{"compound": "ZrNb4Mn5(101) surface", "space_group": "P4/mmm", "system": "film 9.0 angstroms in thickness", "method": "HSE06", "magnetic moment [μB/atom]": 0.52}
{"compound": "V3Sn5Ge", "space_group": "C2", "method": "r2SCAN", "magnetic moment [μB/atom]": 0.33}
{"compound": "CoPt2Cu4", "space_group": "Immm", "method": "r2SCAN", "magnetic moment [μB/atom]": 0.30}
{"compound": "Mg2TiAu3(101) surface", "space_group": "P4/mmm", "system": "film 6.0 angstroms in thickness", "method": "optB86b-vdW+SOC", "magnetic moment [μB/atom]": 0.16}
{"compound": "Mg4MnSTe4(100) surface", "space_group": "I-4", "system": "film 9.8 angstroms in thickness", "method": "HSE06", "magnetic moment [μB/atom]": 0.50}
{"compound": "MnPdNiGa(100) surface", "space_group": "I-4m2", "system": "film 5.7 angstroms in thickness", "method": "PBEsol", "magnetic moment [μB/atom]": 1.07}
{"compound": "NiCO5", "space_group": "P1", "method": "rVV10", "remark": "doubtful: the run may have ended in a false, metastable or unconverged electronic or spin state", "magnetic moment [μB/atom]": 0.29}
{"compound": "MoBr4", "space_group": "C2/m", "method": "MS2", "magnetic moment [μB/atom]": 0.20}
{"compound": "EuIrSn2", "space_group": "Cmcm", "method": "PBEsol+SOC", "magnetic moment [μB/atom]": 1.69}
{"compound": "CsTbS2", "space_group": "R-3m", "method": "HSE06", "magnetic moment [μB/atom]": 1.50}
{"compound": "Sc2MnRh3(010) surface", "space_group": "Cmmm", "system": "film 13.1 angstroms in thickness", "method": "r2SCAN", "magnetic moment [μB/atom]": 0.78}
{"compound": "CrFePd5Pt", "space_group": "Amm2", "method": "r2SCAN", "magnetic moment [μB/atom]": 1.00}
{"compound": "Ir6NiGa5(001) surface", "space_group": "Immm", "system": "film 19.1 angstroms in thickness", "method": "PBEsol", "magnetic moment [μB/atom]": 0.08}
{"compound": "UCoP2", "space_group": "P4/nmm", "system": "(100) surface, 3.7 Å film", "method": "BEEF-vdW", "magnetic moment [μB/atom]": 0.56}
{"compound": "Co4PdNi(010) surface", "space_group": "Amm2", "system": "film 3.8 angstroms in thickness", "method": "PBEsol", "magnetic moment [μB/atom]": 1.43}
{"compound": "Cr2O3", "space_group": "Immm", "method": "TPSS", "remark": "not the ground state", "magnetic moment [μB/atom]": 1.20}
{"compound": "MnFeSn4(100) surface", "space_group": "I422", "system": "film 6.5 angstroms in thickness", "method": "LDA", "magnetic moment [μB/atom]": 0.61}
{"compound": "KCoCl3(10-10) surface", "space_group": "P63/mmc", "system": "film 11.8 angstroms in thickness", "method": "vdW-DF2", "magnetic moment [μB/atom]": 0.60}
{"compound": "MnO", "space_group": "P-62m", "method": "LDA", "magnetic moment [μB/atom]": 2.09}
{"compound": "Nb5WMn4(101) surface", "space_group": "P4/mmm", "system": "film 9.0 angstroms in thickness", "method": "HSE06", "magnetic moment [μB/atom]": 0.48}
{"compound": "cubic BaFeO3", "space_group": "Pm-3m", "method": "HSE06", "magnetic moment [μB/atom]": 0.80, "lab value": "saturation moment per atom 0.7 μB (cubic perovskite, powder, in a saturating field, magnetisation)"}
{"compound": "Fe6SiGe2", "space_group": "P-62m", "method": "HSEsol", "magnetic moment [μB/atom]": 1.55}
{"compound": "Fe5Pt2PdNi2(110) surface", "space_group": "P4/mmm", "system": "film 5.6 angstroms in thickness", "method": "r2SCAN", "magnetic moment [μB/atom]": 1.82}
{"compound": "MnPt2Se6", "space_group": "C2/m", "system": "nanosheet, 2L", "method": "HSE06", "magnetic moment [μB/atom]": 0.33}
{"compound": "NaFeF3", "space_group": "Pnma", "system": "(100) surface, 8.5 Å film", "method": "PBEsol", "magnetic moment [μB/atom]": 0.80}
{"compound": "Ni2Cu4Al(11-20) surface", "space_group": "R3m", "system": "film 5.1 angstroms in thickness", "method": "r2SCAN", "magnetic moment [μB/atom]": 0.13}
{"compound": "Rh4Co6NiRu", "space_group": "P-1", "method": "HSE06", "magnetic moment [μB/atom]": 1.65}
{"compound": "AgCoCl3", "space_group": "Cmc21", "method": "HSE06+D3", "remark": "not the ground state", "magnetic moment [μB/atom]": 0.60}
{"compound": "CoAg3Zn4(110) surface", "space_group": "P4/mmm", "system": "film 4.0 angstroms in thickness", "method": "PBEsol", "magnetic moment [μB/atom]": 0.17}
{"compound": "YMnAu4", "system": "slab cut parallel to the (110) plane, approx. thickness 8 Å, Cu instead of the outermost Au", "method": "r2SCAN", "magnetic moment [μB/atom]": 0.73}
{"compound": "MnFe2Ni(11-20) surface", "space_group": "R-3m", "system": "film 3.6 angstroms in thickness", "method": "HISS", "magnetic moment [μB/atom]": 2.76}
{"compound": "CrTaC2", "space_group": "P4/mmm", "system": "(110) surface, 8.6 Å film", "method": "r2SCAN", "remark": "doubtful", "magnetic moment [μB/atom]": 0.58}